Computed values

Formula; Space group; Case; Theory; Remark; Result; expt.
Sn2CS2; I4/mmm, No. 139; -; r2SCAN+rVV10; -; calculated E_g 0.00 eV; -
NbMo2; P-3m1, No. 164; -; GGA-PBEsol; -; ΔH_f -0.09 eV/atom; -
InGaAlP3; Pmm2, No. 25; -; GGA-PBEsol; -; ΔH_f -0.38 eV/atom; -
Ru3PtPdNi; Pmm2, No. 25; (001)-plane biaxial strain: +2%, cell clamped out of plane; LDA; -; calculated E_g 0.00 eV; -
Si2CGe; P3m1, No. 156; -1.5% biaxial strain parallel to (0001); GGA-PBE; -; out-of-plane strain normal to (0001) 0.557 %; -
anatase (TiO2); -; at 2 GPa; GFN1-xTB (tight binding); -; V/N 10.0 A^3/atom; TiO2 (I41/amd) at ambient pressure: volume = 11.37 Å³/atom (298 K, diffraction)
CoAuTe4; P21/c, No. 14; -; GGA-PBEsol; -; V/N 23.0 A^3/atom; -
L12 Ni3Fe; Pm-3m, No. 221; -; GGA-PBEsol; without LO-TO splitting; maximum zone-center phonon frequency (no LO-TO splitting) 287 cm-1; -